According to PET-OMat-S (machine-learned potential), orthorhombic Ni2InBi (Pmn21) (remark: without LO-TO splitting) has a highest zone-center phonon frequency of 208 cm-1.
At the PET-OMAD-S (machine-learned potential) level, tetragonal ordered In0.6Al0.4P (I-4m2) (remark: without LO-TO splitting) shows a highest zone-center phonon frequency of 424 cm-1.
At the PET-OMat-S+D3(BJ) (machine-learned potential) level, HfSn3S4Se4 (Pm) (remark: without LO-TO splitting) shows a highest zone-center phonon frequency of 310 cm-1.
At the PET-MAD-S 1.6 (machine-learned potential) level, orthorhombic ThPd (Pnma) (remark: without LO-TO splitting) shows a highest zone-center phonon frequency of 135 cm-1.
According to PET-OMAD-S (machine-learned potential), trigonal PdPtTe2 (P-3m1) (remark: without LO-TO splitting) has a highest zone-center phonon frequency of 176 cm-1.
At the MACE-MPA-0 (machine-learned potential) level, rhombohedral In5N2P3 (R3m) (remark: without LO-TO splitting) shows a highest zone-center phonon frequency of 505 cm-1.
At the rev-vdW-DF2 level, SnGePI (Pmn21) (remark: without LO-TO splitting) shows a highest zone-center phonon frequency of 337 cm-1.
At the MACE-MPA-0+D3(BJ) (machine-learned potential) level, rhombohedral BiSbSe2Te (R3m) (remark: without LO-TO splitting) shows a highest zone-center phonon frequency of 189 cm-1. As measured, it has a highest zone-centre phonon of 186.6 cm⁻¹ (5 K, polarised Raman scattering).
According to GGA-PBE, monoclinic InCu3O2 (P2) (remark: without LO-TO splitting) has a highest zone-center phonon frequency of 629 cm-1.
At the MACE-MPA-0 (machine-learned potential) level, monoclinic W2MoGeSi5 (Cm) (remark: without LO-TO splitting) shows a highest zone-center phonon frequency of 387 cm-1.
At the PET-MAD-S 1.6 (machine-learned potential) level, Hf2Zr2N3 (R3m) (remark: without LO-TO splitting) shows a highest zone-center phonon frequency of 572 cm-1.
According to GGA-PBEsol, orthorhombic ScNbSi2 (Pmn21) (remark: without LO-TO splitting) has a highest zone-center phonon frequency of 431 cm-1.
At the GGA-PBE level, orthorhombic ordered ZnS0.4Se0.2Te0.4 (Imm2) (remark: without LO-TO splitting) shows a highest zone-center phonon frequency of 281 cm-1.
At the GGA-PBEsol level, trigonal BaSrZnAs2 (P3m1) (remark: without LO-TO splitting) shows a highest zone-center phonon frequency of 193 cm-1.
At the MACE-MPA-0 (machine-learned potential) level, FeNiSi2 (Pmn21) (remark: without LO-TO splitting) shows a highest zone-center phonon frequency of 357 cm-1.
According to SevenNet-0+D3(BJ) (machine-learned potential), monoclinic ordered In0.75Ga0.25Se (Pm) (remark: without LO-TO splitting) has a highest zone-center phonon frequency of 251 cm-1.